At the r2SCAN+rVV10 level, a free-standing 2D crystal of Bi2SSe2 (R-3m) (2 layers) shows an E_vac − E_CBM of 5.07 eV.

At the rev-vdW-DF2 level, a free-standing 2D crystal of CdCl2-type NiCl2 (R-3m) (1 layer) shows a net spin moment of 0.67 μB/atom.

According to DFT (PBEsol), B2 AlIr (110) (4.2 Å film) has an electron work function of 5.07 eV.

When Mg0.5Zn0.5O (alloy, P63mc) is measured, the band gap is 4.5 eV (film). According to BLYP, ordered Mg0.5Zn0.5O (11-20) (R3m) (8.1 Å film) has a calculated direct gap E_g,dir of 1.946 eV.